Calculated properties

[PET-OMAD-S (machine-learned potential)] orthorhombic Nb6TaMo [No. 63]: polycrystalline shear wave velocity = 1.712 km s⁻¹, elastic Debye temperature θ_D = 223.8 K
[OFR2] Sc6PtBi2 [P31m], neutral Bi vacancy, 27-atom cell: DOS within ~0.4 eV of E_F = 1.200 states/eV per atom
[vdW-DF3-opt1] trigonal ordered LaPtSb0.5P0.5 [No. 156], neutral antimony-on-phosphorus antisite (Sb_P), calculated in a cell of 24 atoms: DOS within ~0.4 eV of E_F = 0.397 states/eV per atom
[PBEsol] MgNi5 [Cmmm]: formation energy from the elements = -0.02 eV atom⁻¹
[HSE06] monoclinic GeSi2O6 [No. 15], (001)-oriented surface, t_film = 9.0 Å: γ_surf = 1.93 J/m2
[PET-OMat-S (machine-learned potential)] monoclinic ordered Mg0.2Cd0.6Hg0.2Te [No. 8], (010)-oriented surface, t_film = 6.9 Å: γ_surf = 0.21 J/m2
[r2SCAN] orthorhombic Sr5Au2Ga [No. 69]: DOS within ~0.4 eV of E_F = 0.733 states/eV per atom
[HSE06] NiAs-type CoSb, (11-20)-oriented surface, t_film = 7.6 Å: computed VBM–CBM gap = 0.00 eV
[HSE06] monoclinic Sr2AlGeP [No. 11], (010)-oriented surface, t_film = 12.7 Å: ionisation energy = 3.62 eV
[HSE06] BaCdOS, (11-20) film, about 8 Å thick (on the ordered crystal's own axes), with Pb for the outermost Ba: computed VBM–CBM gap = 3.50 eV
[PBEsol] tetragonal Ca4LaSe5 [No. 139]: average volume per atom = 25.7 Å3/atom
[v2-sregTM] YPt2In, (010)-oriented film, ~9 Å thick, indexed on the ordered crystal's axes: work function = 4.21 eV
[LAK] cubic MgRh3B [No. 221], gallium replacing boron (Ga_B), 25% Ga doping: DOS within ~0.4 eV of E_F = 0.762 states/eV per atom
[PET-OMat-S+D3(BJ) (machine-learned potential)] Sr3Si2As4 [C2/c]: average volume per atom = 26.4 Å3/atom; vs observed: volume 26.78 Å³/atom (diffraction)
[SCAN+rVV10] monoclinic YScHf2P4 [No. 10], neutral interstitial nitrogen atom (N_i), calculated in a cell of 32 atoms: DOS within ~0.4 eV of E_F = 0.297 states/eV per atom
[PBEsol] tetragonal Nb5Te4 [No. 87], (101)-oriented surface, t_film = 13.7 Å: DOS within ~0.2 eV of E_F = 0.670 states/eV per atom
[r2SCAN] orthorhombic AgInTe2 [No. 33], (010)-oriented surface, t_film = 9.1 Å: E_vac − E_CBM = 3.92 eV
[r2SCAN] monoclinic Sc2Te [No. 12], (100)-oriented surface, t_film = 22.5 Å (remark: doubtful: it includes the strain energy of another functional's geometry): γ_surf = 0.61 J/m2
[r2SCAN] TiSnSSe3, neutral selenium vacancy (V_Se) (site 5 of 6) in a sheet, 36-atom supercell, referenced to the pure elements: E_f = 0.56 eV
[HSE06] tetragonal FeCuAl [No. 129] (remark: doubtful: it includes the strain energy of another functional's geometry): formation energy from the elements = -0.18 eV atom⁻¹
[LDA] tetragonal AuAl [No. 129] (remark: doubtful: it includes the strain energy of another functional's geometry): formation energy from the elements = -0.44 eV atom⁻¹; vs observed: AuAl (phase not stated): formation enthalpy -18.5 kcal/mol (298 K)
[r2SCAN] orthorhombic EuCrO3 [No. 62], (001)-oriented surface, t_film = 8.0 Å (remark: not the ground state): magnetization M = 1.80 μB/atom
[PBEsol] monoclinic In2Ga5P4As3 [No. 8], neutral gallium vacancy (V_Ga) (site 4 of 5), 28-atom supercell, referenced to the pure elements: E_f = 3.83 eV
[HSE06] rhombohedral Ga6AlAs7 [No. 146], neutral arsenic vacancy (V_As) (site 3 of 3), 42-atom supercell, referenced to the pure elements (remark: doubtful: it includes the strain energy of another functional's geometry): E_f = 4.03 eV